DFT results

Task: estimate the r²SCAN result for the (10-10) surface of La6GaSn2 (P-62m) (7.1 Å film).
Answer: N(E) within ~0.2 eV of E$_F$ 1.342 states/eV per atom

Q: What does HSE give for orthorhombic cesium dihydrogen arsenate?
A: The ρ$_{calc}$ is 3.482 g/cm³, the mean nearest-neighbour distance is 1.488 angstrom, the a-axis length is 11.28 angstrom, the b lattice parameter is 11.66 angstrom, the lattice parameter c is 7.944 angstrom and the average distance between As and its 4 nearest neighbours is 1.700 angstrom.
When it is measured, a = 11.103, b = 11.516, c = 7.87 Å (diffraction, on the paper's own axes). When CsH2AsO4 (I-42d) is measured, the density is 3.53 g/cm³ (single crystal).

Task: estimate the r²SCAN result for the (11-20) surface of SrSn2As2 (R-3m) (8.4 Å film).
Answer: CBM depth below vacuum 3.58 eV

Task: estimate the r²SCAN result for AlZr$_3$CN (P$\bar{3}$m1, #164).
Answer: N(E) within ~0.4 eV of E$_F$ 0.363 states/eV per atom

Q: What does HISS give for a neutral Al vacancy in TaIrCoAl (P4mm) (32-atom cell)?
A: The N(E) within ~0.4 eV of E$_F$ is 0.460 states/eV per atom.

Q: What does r²SCAN give for In$_2$Sc$_2$YN$_5$ (R3m, #160)?
A: The formation energy per atom is -1.24 eV atom⁻¹.

Task: estimate the SCAN+rVV10 result for the (110) surface of AuInSn (F-43m) (11.7 Å film).
Answer: N(E) within ~0.2 eV of E$_F$ 0.412 states/eV per atom

Q: What does r²SCAN give for W$_8$Nb (I4/mmm, #139)?
A: The mean atomic volume is 16.2 Å³/atom.

Q: What does r²SCAN give for the (100) surface of LaYBi (P4/nmm) (6.9 Å film)?
A: The mean nearest-neighbour distance is 3.276 angstrom, the film thickness measured between the outermost atomic centers is 5.038 angstrom and the minimum atomic pair distance r$_{min}$ is 3.203 angstrom.

Q: What does r2SCAN+SOC give for Hf3Zr2C5 (I4/mmm) (remark: doubtful: it includes the strain energy of another functional's geometry)?
A: The formation energy per atom is -1.11 eV atom⁻¹.

Task: estimate the HSE result for ordered Cd$_{0.5}$Zn$_{0.5}$Te (Cm, #8).
Answer: theoretical widest band gap in the vicinity of the Fermi level 1.616 eV and theoretical HOMO-LUMO gap 1.616 eV

Q: What does r2SCAN+SOC give for neutral Vac$_{Zn}$ in ZnNb$_3$ (Pm$\bar{3}$n, #223) (32 atoms per supercell)?
A: The N(E) within ~0.4 eV of E$_F$ is 1.191 states/eV per atom.